First-principles data

compound  symmetry  system  functional  remark  volume [Å³/atom]  lab value
LaLi2  P6/mmm  -  rSCAN  -  27.2  -
dipalladium silicide  Fm3̄m, #225  +1% isotropic strain within the (001) plane  PBE  -  15.7  unstrained Pd2Si (P-62m): volume = 13.94 Å³/atom (diffraction)
La₂Pt₃Pd₃  P4̄m2, #115  +2% isotropic strain within the (100) plane  LDA  -  17.9  -
Sc₂GaAl₂Sb₅  Cm, #8  Cm-type order, 50% pairs of dissimilar atoms  PBEsol  -  31.2  -
aurous iodide  P4₂/ncm, #138  -  r²SCAN+rVV10  -  32.2  volume = 32.48 Å³/atom (diffraction)
hcp platinum  P6₃/mmc, #194  -  PBEsol  -  15.1  Pt (Fm-3m): volume = 15.08 Å³/atom (diffraction)
sodium acid fluoride  R3̄m, #166  -3.6% [0001] uniaxial strain  r2SCAN  -  11.4  unstrained NaHF2 (R-3m): volume = 11.98 Å³/atom (diffraction)
TiSn₃Se₈  C2/m, #12  +1% isotropic strain within the (100) plane  r²SCAN+D3(BJ)  -  25.5  -
Na₂TaNbO₆  R3, #146  pressurized to 4 GPa  r2SCAN  -  11.6  -
lithium metaniobate  Amm2, #38  -  PBEsol  -  12.3  LiNbO3 (R3c): volume = 10.61 Å³/atom (293 K, diffraction)
Fe₂PBi  P6̄m2, #187  pressurized to 7.5 GPa  PBE  doubtful  14.8  -
antifluorite dipotassium monoxide  -  +1.6% [111] uniaxial strain  PET-OMAD-S (machine-learned potential)  -  21.3  unstrained K2O (Fm-3m): volume = 22.22 Å³/atom (diffraction)
gray antimony (Sb)  -  +1% isotropic strain within the (0001) plane  PBEsol  -  30.2  unstrained Sb (R-3m): volume = 29.99 Å³/atom (78 K, diffraction)
In2GaAl2N5  R3m  -  PBEsol  -  12.6  -
zinc tin trioxide  C2/m, #12  +1% [010] uniaxial strain  PBEsol  -  12.3  -
RuRh  C2, #5  -  r2SCAN  -  13.6  -
Fe₂Co  Fmmm, #69  -  MEAM (force field)  -  11.5  -
nickelous oxide  R3̄m, #166  -  PBEsol  -  8.7  NiO (Fm-3m): volume = 9.11 Å³/atom (diffraction)
fcc iridium  -  -  PBE  -  14.5  volume = 14.15 Å³/atom (diffraction)
α-trisilicon tetranitride  P31c, #159  -  PBEsol  -  10.5  volume = 10.49 Å³/atom (diffraction)
TmNi₈P₅  Pmmn, #59  -  PBE  -  12.4  -
thiospinel CoNi2S4  Fd-3m  -1% biaxial strain in the (100) plane  PET-MAD-S 1.6 (machine-learned potential)  -  14.3  -
B2 CoAl  Pm-3m  +4.5% uniaxial strain along [111]  LDA  -  11.3  -
Sc₃Y₂Al₃N₈  Cm, #8  -1.6% isotropic strain within the (010) plane  r2SCAN  -  11.2  -
fcc palladium  -  -  r2SCAN  -  15.0  volume = 14.71 Å³/atom (diffraction)
SnBi₂Se₂Te₂  R3m, #160  -  rev-vdW-DF2  -  31.2  -
CaB6  Pm-3m  -2.25% uniaxial strain along [001]  r2SCAN  -  9.9  unstrained CaB6 (Pm-3m): volume = 10.21 Å³/atom (diffraction)
NaCl-type chromium(II) telluride  -  -  PBE  -  23.4  CrTe (P63/mmc): volume = 21.31 Å³/atom (diffraction)
Al₂NP  P3m1, #156  -  PBE+D3(BJ)  -  14.9  -
ordered GeS₀.₅Se₁.₅  P3m1, #156  -  LDA  -  20.7  -
HfZr3Se8  P-43m  at 2 GPa  GFN1-xTB (tight binding)  -  23.0  -
ordered ZrAs₁.₂₅P₀.₇₅  Pm, #6  -  LDA  -  17.5  -